First-principles data

formula	space group	case	lab value	theory	result
HfNb2MoN4	No. 8	+0.75% axial strain in the [001] direction	-	PBE	lattice parameter along the a axis 12.30 Å; unit cell dimension b 2.982 Å; cell parameter along the c axis 5.207 Å; mass per unit volume 9.909 g/cm3; average nearest-neighbour interatomic distance 2.192 Å; minimum first-shell coordination distance d_min of Mo 2.162 Å
BaCoCu9Si4	No. 12	-	-	PBE	lattice parameter along the a axis 23.01 Å; unit cell dimension b 3.895 Å; cell parameter along the c axis 9.780 Å; angle β between the conventional lattice vectors a and c 92.40 °
Ti2Rh5Co2Al5	P4mm	-	-	PBEsol	lattice parameter along the a axis 2.943 Å; cell parameter along the c axis 21.05 Å; mass per unit volume 7.857 g/cm3; average nearest-neighbour interatomic distance 2.543 Å
HfZr4O10	No. 139	-	-	PBEsol	lattice parameter along the a axis 3.576 Å; cell parameter along the c axis 25.29 Å; mass per unit volume 7.222 g/cm3; average nearest-neighbour interatomic distance 2.188 Å
ScInGa2O6	No. 146	-	-	PBEsol	lattice parameter along the a axis 5.221 Å; cell parameter along the c axis 13.79 Å; mass per unit volume 6.051 g/cm3; average nearest-neighbour interatomic distance 1.970 Å; minimum first-shell coordination distance d_min of In 2.113 Å; longest In–X distance (X = first-shell neighbor) 2.249 Å
EuSc2PdSi3	No. 62	-	-	PBE+U	lattice parameter along the a axis 12.24 Å; unit cell dimension b 4.158 Å; cell parameter along the c axis 10.60 Å
LiTlBr2	No. 123	-	-	PBE	lattice parameter along the a axis 3.761 Å; cell parameter along the c axis 23.50 Å; mass per unit volume 5.561 g/cm3; average nearest-neighbour interatomic distance 3.275 Å
InTaAs2Cl2	Pm	-	-	PBE+D3(BJ)	lattice parameter along the a axis 5.998 Å; unit cell dimension b 3.617 Å; cell parameter along the c axis 7.102 Å; mass per unit volume 5.579 g/cm3; average nearest-neighbour interatomic distance 2.549 Å; angle β between the conventional lattice vectors a and c 93.81 °
low quartz (silica)	-	+2% axial strain in the [11-20] direction	unstrained SiO2 (α quartz, P3121): a = 4.9, c = 5.39 Å (298 K); unstrained SiO2 (β-quartz (low-temperature, trigonal), P3121): density 2.65 g/cm³ (298 K)	PBEsol	lattice parameter along the a axis 4.977 Å; cell parameter along the c axis 5.443 Å; mass per unit volume 2.537 g/cm3; average nearest-neighbour interatomic distance 1.621 Å; minimum first-shell coordination distance d_min of Si 1.620 Å; longest Si–X distance (X = first-shell neighbor) 1.625 Å
La3Ti2AlO9	P-3m1	-	-	PBE	lattice parameter along the a axis 5.528 Å; cell parameter along the c axis 6.781 Å; mass per unit volume 6.324 g/cm3; average nearest-neighbour interatomic distance 2.085 Å
Na2Cu4S3	No. 12	(010)-plane biaxial strain: -1.2%	Na2Cu4S3 (C2/m): a = 15.63, b = 3.86, c = 10.33 Å (diffraction, on the paper's own axes); unstrained Na2Cu4S3 (Ag4K2S3 type, C2/m): density 4.45 g/cm³ (single crystal, directly measured density)	r2SCAN	lattice parameter along the a axis 15.78 Å; unit cell dimension b 3.824 Å; cell parameter along the c axis 10.07 Å; mass per unit volume 4.551 g/cm3; average nearest-neighbour interatomic distance 2.391 Å; minimum first-shell coordination distance d_min of Cu 2.248 Å
H2NiSO5	C2/c	-1% uniaxial strain along [001]	H2NiSO5 (monoclinic kieserite type (alpha), C2/c): a = 6.829, b = 7.605, c = 7.463 Å (single crystal, 293 K, C2/c setting, single-crystal XRD, on the paper's own axes); unstrained H2NiSO5 (monoclinic, C2/c): density 3.357 g/cm³ (293 K, X-ray density, powder X-ray diffraction)	PBE	lattice parameter along the a axis 6.766 Å; unit cell dimension b 7.840 Å; cell parameter along the c axis 7.418 Å; mass per unit volume 3.251 g/cm3; average nearest-neighbour interatomic distance 1.390 Å; minimum first-shell coordination distance d_min of S 1.479 Å
Pb3ZrTi2O9	No. 35	+2.4% axial strain in the [010] direction	-	PBE	lattice parameter along the a axis 5.606 Å; unit cell dimension b 17.12 Å; cell parameter along the c axis 4.402 Å; mass per unit volume 7.485 g/cm3; average nearest-neighbour interatomic distance 2.028 Å; minimum first-shell coordination distance d_min of O 1.747 Å
FeCoNi	No. 44	-	-	PBEsol	lattice parameter along the a axis 2.442 Å; unit cell dimension b 3.514 Å; cell parameter along the c axis 7.451 Å; mass per unit volume 9.010 g/cm3; average nearest-neighbour interatomic distance 2.442 Å
SnGeO4	No. 113	-	-	PBE	lattice parameter along the a axis 4.660 Å; cell parameter along the c axis 6.163 Å; mass per unit volume 6.337 g/cm3; average nearest-neighbour interatomic distance 1.946 Å
SnHf2MoS8	No. 156	-	-	PBE+D3(BJ)	lattice parameter along the a axis 3.528 Å; cell parameter along the c axis 22.86 Å; mass per unit volume 5.582 g/cm3; average nearest-neighbour interatomic distance 2.515 Å; minimum first-shell coordination distance d_min of Sn 2.545 Å; longest Sn–X distance (X = first-shell neighbor) 2.545 Å
BC2N	No. 25	-	-	PBE	lattice parameter along the a axis 2.538 Å; unit cell dimension b 2.566 Å; cell parameter along the c axis 3.645 Å; mass per unit volume 3.416 g/cm3; average nearest-neighbour interatomic distance 1.552 Å; minimum first-shell coordination distance d_min of C 1.528 Å
TaVWN3	No. 38	pressurized to 6 GPa	-	r2SCAN	lattice parameter along the a axis 2.795 Å; unit cell dimension b 2.846 Å; cell parameter along the c axis 14.72 Å; mass per unit volume 12.98 g/cm3; average nearest-neighbour interatomic distance 2.140 Å; minimum first-shell coordination distance d_min of Ta 2.149 Å
TaWC2	No. 123	(001)-plane biaxial strain: -0.75%	-	PBEsol	lattice parameter along the a axis 3.079 Å; cell parameter along the c axis 4.417 Å; mass per unit volume 15.41 g/cm3; average nearest-neighbour interatomic distance 2.177 Å; minimum first-shell coordination distance d_min of Ta 2.177 Å; longest Ta–X distance (X = first-shell neighbor) 2.209 Å
HfSe2	P21/c	-2% biaxial strain in the (100) plane	unstrained HfSe2 (P-3m1): density 7.46 g/cm³	PBE	lattice parameter along the a axis 6.510 Å; unit cell dimension b 6.560 Å; cell parameter along the c axis 6.562 Å; mass per unit volume 8.074 g/cm3; average nearest-neighbour interatomic distance 2.644 Å; minimum first-shell coordination distance d_min of Hf 2.595 Å
Pb6PAs3	No. 166	(0001)-plane biaxial strain: +1%	-	PBEsol	lattice parameter along the a axis 9.696 Å; cell parameter along the c axis 11.94 Å; mass per unit volume 7.680 g/cm3; average nearest-neighbour interatomic distance 2.933 Å; minimum first-shell coordination distance d_min of As 2.971 Å; longest As–X distance (X = first-shell neighbor) 3.006 Å
Ba2HgB2O6	No. 166	pressurized to 7.5 GPa	-	PBE	lattice parameter along the a axis 5.449 Å; cell parameter along the c axis 17.23 Å; mass per unit volume 6.665 g/cm3; average nearest-neighbour interatomic distance 1.722 Å; minimum first-shell coordination distance d_min of Ba 2.763 Å; longest Ba–X distance (X = first-shell neighbor) 3.178 Å
NiCu2Al	No. 65	-	-	PBE	lattice parameter along the a axis 5.084 Å; unit cell dimension b 7.131 Å; cell parameter along the c axis 2.716 Å; mass per unit volume 7.176 g/cm3; average nearest-neighbour interatomic distance 2.542 Å; minimum first-shell coordination distance d_min of Al 2.542 Å
PtS2 (platinum disulfide)	No. 164	-	a = 3.54, c = 5.02 Å (CdI2 type (C6)), density 7.66 g/cm³ (hexagonal, powder)	PBE+D3(BJ)	lattice parameter along the a axis 3.583 Å; cell parameter along the c axis 4.653 Å; mass per unit volume 8.319 g/cm3; average nearest-neighbour interatomic distance 2.396 Å; minimum first-shell coordination distance d_min of S 2.396 Å; longest S–X distance (X = first-shell neighbor) 2.396 Å